{"formula": "gamma′-Ni3Al", "sg": "Pm-3m", "xc": "r²SCAN", "density of states within about 0.2 eV of the Fermi energy [states/eV per atom]": 0.576, "average Fermi velocity [10⁵ m/s]": 3.194, "spin polarization P close to the Fermi level [%]": -62.43, "maximum atom-resolved spin moment [Bohr magnetons]": 0.327, "measured": "ordered moment = 0.075 μB (cubic Cu3Au type (L1_2), for Ni, magnetisation)"}
{"formula": "Cd6TeS3Se2", "sg": "No. 8", "case": "(001) plane strained biaxially by -0.5%", "xc": "r²SCAN", "mean atomic volume [Å3/atom]": 27.9}